Formula, Symmetry, Case, measured, Functional, Remark, Computed energy gap [eV]
As4Y3Zr, "Cmmm, orthorhombic", -, -, PBEsol+SOC, -, 0.00
Lu2Ni2Zn, "Immm, orthorhombic", under uniaxial strain of -4.5% in the [100] direction, -, r2SCAN+SOC, -, 0.00
Hf5Ru, P4/mmm, on the lattice of Nb5Ru, -, BEEF-vdW, -, 0.00
AsBi2Ru6SbTi4, "Cm, monoclinic", -3% (001) biaxial strain, -, r2SCAN, -, 0.22
AsS2, "C2/m, monoclinic", under uniaxial strain of -1% in the [010] direction, -, optPBE-vdW, -, 0.89
Co2Fe7, "P-3m1, trigonal", "biaxially strained by +1.5% in the (0001) plane, cell otherwise fixed", -, PBEsol, -, 0.00
TiSnPtS6, R3, -, -, HSE06+D3(BJ), -, 1.43
CdN3TaZn, "Cm, monoclinic", -, -, HSE06, -, 2.66
CaMnP2W, "I-4m2, tetragonal", "uniaxial [100] strain of +2%, laterally clamped", -, r2SCAN, -, 0.00
Ag2AuBiSn, "P3m1, trigonal", -, -, HSE06, -, 0.00
211 MAX phase vanadium aluminum carbide, -, +0.75% (10-10) biaxial strain, "unstrained V2AlC (MAX phase, P63/mmc): band gap = 0 eV (a metal, no gap)", PBEsol, -, 0.00
C7H5Br2NO2, P-1, -, -, HSE06+D3(BJ), -, 3.68
actinium(III) oxide, "P-3m1, trigonal", "biaxially strained by -3% in the (0001) plane, cell otherwise fixed", -, HSE06, -, 5.07
CoFePt, "Pnma, orthorhombic", -, -, r2SCAN, -, 0.00
PtSe6SnZr, "P3m1, trigonal", +3% (0001) biaxial strain, -, HSE06+D3, -, 0.46
γ-caesium lead iodide, -, +0.75% (001) biaxial strain, -, HSE06, -, 3.23
AgAl4Co2, "R-3m, rhombohedral", in the ferromagnetic phase, -, r2SCAN-L, -, 0.00
URh2Si2, Fmmm, +0.75% biaxial strain in the (110) plane, -, r2SCAN, -, 0.00
As2Cu2LaNa, "P-3m1, trigonal", -, -, HSE06, -, 0.00
CoIn6, P4/mmm, +2% uniaxial strain along [100], -, HISS, -, 0.00
InPt2, "P63/mmc, hexagonal", +1% (0001) biaxial strain, -, LDA (VWN), -, 0.00
FeHfLiO6Zr, "R3, rhombohedral", -, -, HSEsol, -, 3.70
N3Sn2Y, "I4/mmm, tetragonal", -, -, PBEsol, -, 0.00
Nb2VPt, P42/mmc, no spin, -, HSE06, -, 0.00
NiWO4, P2/c, -2% biaxial strain in the (010) plane, "NiWO4 (P2/c): optical gap = 3.0 eV (from a Tauc plot that assumes an indirect gap, at room temperature, by optical absorption, on a platelet of compacted powder)", HSE06, -, 3.28
Wadsley–Roth Nb12O33W, -, -0.5% (100) biaxial strain, -, LDA, -, 1.94
CaCuGe3Pd2Sr, "P1, triclinic", under uniaxial strain of +1% in the [001] direction, -, HSE06, -, 0.00
Ta2W5, "R-3m, rhombohedral", -, -, OFR2, -, 0.00
KRhF6, R-3, -2% biaxial strain in the (10-10) plane, -, HSE06, "doubtful: the cells may differ in a second way, such as a distortion that only some of them made, so their differences needn't come from the stated change", 1.87
BrCl3GaNa, "P1, triclinic", -, -, HSE06, -, 5.44
Ga2La, "P6/mmm, hexagonal", under uniaxial strain of -1% in the [1-100] direction, "unstrained Ga2La (P6/mmm): band gap = 0 eV (a metal, no gap)", LDA, -, 0.00
CsGaTe2, Ama2, -, -, HSE06, -, 2.30